DFT results

When BiAgBaS₃ (P2₁/m, #11) is calculated with DD-r2SCANH, the theoretical widest band gap in the vicinity of the Fermi level is 2.144 eV and the theoretical gap between the highest occupied and lowest unoccupied levels is 2.144 eV. As measured, undoped LiF (Fm-3m) has a band gap of 13.6 eV (direct, at zone centre). When a neutral fluorine monovacancy (V_{F}) in LiF (I4/mmm, #139) (under -1.6% of biaxial strain in the (001) plane, 32-atom cell) is calculated with HSE06@PBE, the theoretical widest band gap in the vicinity of the Fermi level is 7.109 eV, the theoretical gap between the highest occupied and lowest unoccupied levels is 2.542 eV, the net magnetic moment of the simulation cell (spin only) is 1 Bohr magnetons and the highest spin magnetic moment among all atomic sites is 0.028 Bohr magnetons. Measurements on HgO (Pnma) find a band gap of 1.9 eV (powder). When HgO (P3221) is calculated with vdW-DF-cx, the theoretical widest band gap in the vicinity of the Fermi level is 0.485 eV and the theoretical gap between the highest occupied and lowest unoccupied levels is 0.485 eV. We ran HSE06 on an ultrathin sheet of Sn₃GeS₄Se₄ and found that its theoretical widest band gap in the vicinity of the Fermi level is 1.271 eV and its theoretical gap between the highest occupied and lowest unoccupied levels is 1.271 eV. Experiment gives undoped Cu3PSe4 (Pmn21) a band gap of 1.35 eV (optical band gap). When bismuth substituting for phosphorus (Bi_{P}) in enargite-type Cu₃PSe₄ (1 in 4) is calculated with r2SCAN, the theoretical widest band gap in the vicinity of the Fermi level is 0.423 eV and the theoretical gap between the highest occupied and lowest unoccupied levels is 0.000 eV. We ran HSE06 on HfPbK₂Se₄ (P2/m, #10) and found that its theoretical widest band gap in the vicinity of the Fermi level is 1.172 eV and its theoretical gap between the highest occupied and lowest unoccupied levels is 1.172 eV. When barium substituting for rubidium (Ba_{Rb}) in BiAuRb₂ (Cmcm, #63) (1 in 16) is calculated with PBEsol, the theoretical widest band gap in the vicinity of the Fermi level is 0.792 eV and the theoretical gap between the highest occupied and lowest unoccupied levels is 0.000 eV. We ran r2SCAN on Fr2AgBiCl6 (Fm-3m) and found that its theoretical widest band gap in the vicinity of the Fermi level is 2.225 eV and its theoretical gap between the highest occupied and lowest unoccupied levels is 2.225 eV.